Calculated properties

Task: estimate the LDA result for NbW3 [Immm, no. 71] (under an applied pressure of 6 GPa).
Answer: DOS within ~0.2 eV of EF 0.396 states/eV per atom and mean magnitude of the group velocity on the Fermi surface 7.883 10⁵ m/s

Q: What does HSE06 give for WTiSi [Pmmn, no. 59] (in the WMoSi lattice)?
A: The DOS within ~0.2 eV of EF is 0.366 states/eV per atom.

Task: estimate the PBEsol result for ScAu2Zn [P4/mmm, no. 123].
Answer: DOS within ~0.2 eV of EF 0.421 states/eV per atom, mean magnitude of the group velocity on the Fermi surface 7.047 10⁵ m/s, modulus of rigidity (Hill average) 31.90 GPa, modulus of elasticity (Hill average) 88.17 GPa, C11 143.9 GPa and C12 103.2 GPa

Task: estimate the r2SCAN+SOC result for NbRe4 [I4/mmm].
Answer: DOS within ~0.2 eV of EF 0.852 states/eV per atom

Q: What does HSE06 give for MoAl2 [Cmmm, no. 65]?
A: The DOS within ~0.2 eV of EF is 0.431 states/eV per atom, the modulus of rigidity (Hill average) is 92.46 GPa, the modulus of elasticity (Hill average) is 231.1 GPa, the Voigt-Reuss-Hill Poisson ratio ν_VRH is 0.250, the longitudinal sound speed in the polycrystalline material is 7.073 km s⁻¹ and the speed of sound (shear waves, polycrystal) is 4.084 km s⁻¹.

Task: estimate the HSE06 result for Rh3Ir [Pm-3m, no. 221] (uniaxial strain ∥ [001]: +1.5%).
Answer: DOS within ~0.2 eV of EF 0.890 states/eV per atom, mean magnitude of the group velocity on the Fermi surface 6.469 10⁵ m/s, strain energy 3.796 meV atom⁻¹ and uniaxial normal stress (compression negative) 5.932 GPa

Task: estimate the r²SCAN result for anti-ThCr2Si2-type La2BiO2 (+1.6% equibiaxial strain in (001)).
Answer: DOS within ~0.2 eV of EF 0.161 states/eV per atom, strain energy 5.189 meV atom⁻¹ and average in-plane stress (tensile positive) 2.123 GPa

Q: What does SCAN give for InSbO2 [P63/mmc, no. 194]?
A: The DOS within ~0.2 eV of EF is 0.144 states/eV per atom.

Q: What does r²SCAN give for CaAu2AgZn2 [P-3m1, no. 164] (-3% equibiaxial strain in (0001))?
A: The DOS within ~0.2 eV of EF is 0.380 states/eV per atom, the strain energy is 19.37 meV atom⁻¹ and the average in-plane stress (tensile positive) is -5.199 GPa.

Task: estimate the LDA result for Sn7Si [R3m, no. 160].
Answer: DOS within ~0.2 eV of EF 0.042 states/eV per atom

Q: What does LDA+SOC give for TaNbWMo [P4mm, no. 99]?
A: The DOS within ~0.2 eV of EF is 0.601 states/eV per atom and the mean magnitude of the group velocity on the Fermi surface is 7.130 10⁵ m/s.

Q: What does OFR2 give for Ir2PdGa [P4/mmm]?
A: The DOS within ~0.2 eV of EF is 0.754 states/eV per atom and the mean magnitude of the group velocity on the Fermi surface is 3.621 10⁵ m/s.

Task: estimate the WC result for YTiAl [P4/nmm, no. 129].
Answer: DOS within ~0.2 eV of EF 1.355 states/eV per atom

Q: What does optB88-vdW give for NbSiSb [P4/nmm, no. 129]?
A: The DOS within ~0.2 eV of EF is 0.213 states/eV per atom.

Task: estimate the PBEsol result for LiSr2NS [P4/mmm, no. 123] (in the LiCa2NS lattice).
Answer: DOS within ~0.2 eV of EF 0.115 states/eV per atom

Q: What does PBEsol give for CaCuZn2 [R3m]?
A: The DOS within ~0.2 eV of EF is 0.470 states/eV per atom, the mean magnitude of the group velocity on the Fermi surface is 7.020 10⁵ m/s, the modulus of rigidity (Hill average) is 27.58 GPa, the modulus of elasticity (Hill average) is 70.92 GPa, the C11 is 139.2 GPa and the C12 is 53.62 GPa.

Q: What does r²SCAN give for CsCl-type RhIn [Pm-3m] (+0.8% biaxial strain in the (110) plane)?
A: The DOS within ~0.2 eV of EF is 0.575 states/eV per atom, the mean magnitude of the group velocity on the Fermi surface is 4.192 10⁵ m/s, the strain energy is 1.541 meV atom⁻¹ and the average in-plane stress (tensile positive) is 1.819 GPa.

Q: What does PBEsol give for ZnAl [R-3m]?
A: The DOS within ~0.2 eV of EF is 0.334 states/eV per atom, the direction-averaged Drude plasma frequency is 10.43 eV, the in-plane Drude plasma frequency is 10.06 eV, the ħω_p,c is 11.12 eV, the ⟨ρλ⟩ (orientational average) is 6.612 10⁻¹⁶ Ω m² and the ρλ figure of merit for basal-plane transport is 6.909 10⁻¹⁶ Ω m².

Task: estimate the OFR2 result for Sn3Ge2C [I-4m2, no. 119].
Answer: DOS within ~0.2 eV of EF 0.135 states/eV per atom

Task: estimate the vdW-DF3-opt1 result for TiRu3 [P63/mmc].
Answer: DOS within ~0.2 eV of EF 1.175 states/eV per atom

Task: estimate the WC result for Ti2Ru3Al [P4/mmm, no. 123].
Answer: DOS within ~0.2 eV of EF 0.440 states/eV per atom

Task: estimate the PBEsol result for Y3Mg [Pm-3m, no. 221] (in the Y3Al lattice).
Answer: DOS within ~0.2 eV of EF 1.459 states/eV per atom, mean magnitude of the group velocity on the Fermi surface 2.426 10⁵ m/s, direction-averaged Drude plasma frequency 3.486 eV and ⟨ρλ⟩ (orientational average) 11.46 10⁻¹⁶ Ω m²

Task: estimate the r2SCAN+SOC result for ZrNb3C2N2 [P4/mmm] (on the lattice of TiNb3C2N2).
Answer: DOS within ~0.2 eV of EF 0.346 states/eV per atom

Task: estimate the PBEsol result for Ni2In-type MnCoGe (+1.6% equibiaxial strain in (10-10)).
Answer: DOS within ~0.2 eV of EF 0.789 states/eV per atom, DOS spin polarization near EF -8.15 %, highest spin moment of any atom 2.534 Bohr magnetons, strain energy 6.235 meV atom⁻¹ and average in-plane stress (tensile positive) 4.978 GPa
As measured, MnCoGe (hexagonal Ni2In-type, P63/mmc) has an ordered moment of 2.4 μB (for Mn, NMR).

Task: estimate the r²SCAN result for NbRu5Al4 [P4/mmm, no. 123].
Answer: DOS within ~0.2 eV of EF 0.571 states/eV per atom

Task: estimate the SOGGA result for HfPtAg2 [I4/mmm, no. 139].
Answer: DOS within ~0.2 eV of EF 0.445 states/eV per atom and mean magnitude of the group velocity on the Fermi surface 4.197 10⁵ m/s

Q: What does WC give for W3Ru [Fm-3m, no. 225] (in the Nb3Ru lattice)?
A: The DOS within ~0.2 eV of EF is 1.223 states/eV per atom and the mean magnitude of the group velocity on the Fermi surface is 3.541 10⁵ m/s.

Task: estimate the HSEsol result for Sn7C [P-43m].
Answer: DOS within ~0.2 eV of EF 0.168 states/eV per atom

Task: estimate the LDA (VWN) result for ScFeGa5 [P4/mmm, no. 123].
Answer: DOS within ~0.2 eV of EF 0.446 states/eV per atom

Task: estimate the MS1 result for Pd2Te2SeS [Pm, no. 6].
Answer: DOS within ~0.2 eV of EF 0.403 states/eV per atom

Task: estimate the r²SCAN result for Nb3W5 [Im-3m, no. 229] (in the V3W5 lattice).
Answer: DOS within ~0.2 eV of EF 0.404 states/eV per atom

Q: What does rVV10 give for FeC2N2S2 [C2/m, no. 12] (remark: not the ground state)?
A: The DOS within ~0.2 eV of EF is 0.407 states/eV per atom, the DOS spin polarization near EF is -93.24 % and the highest spin moment of any atom is 3.235 Bohr magnetons.
In the lab, it shows an ordered moment of 4.95 μB (for Fe, 10 K, neutron powder diffraction).